First-principles data

According to MACE-MPA-0 (machine-learned potential), titanium telluride (Ti5Te4) (I4/m, No. 87) has an average volume per atom of 21.8 A^3/atom. As measured, Ti5Te4 (I4/m) has a volume of 21.65 Å³/atom (diffraction).
According to vdW-DF-cx, cesium silver gold oxide (Cs6AgAuO2) (P-6m2, No. 187) has an average volume per atom of 35.7 A^3/atom.
According to PBEsol, molybdenum nitride (MoN) (Cmcm, No. 63) has an average volume per atom of 9.8 A^3/atom. In experiments on MoN (P63mc), the volume is 10.01 Å³/atom (diffraction).
At the PBEsol level, LiTiFePt (F-43m) shows an average volume per atom of 12.9 A^3/atom.
At the r2SCAN+SOC level, Ca2MgAu intermetallic (P4/mmm, No. 123) shows an average volume per atom of 27.1 A^3/atom.
According to r2SCAN, calcium rhodium germanide (CaRh3Ge2) (P6/mmm, No. 191) has an average volume per atom of 17.0 A^3/atom.
According to r2SCAN, Hf3Ti2In3 intermetallic (P6_3/mcm, No. 193) has an average volume per atom of 20.7 A^3/atom.
At the r2SCAN level, TaPd5Al4 (P4/mmm) shows an average volume per atom of 14.6 A^3/atom.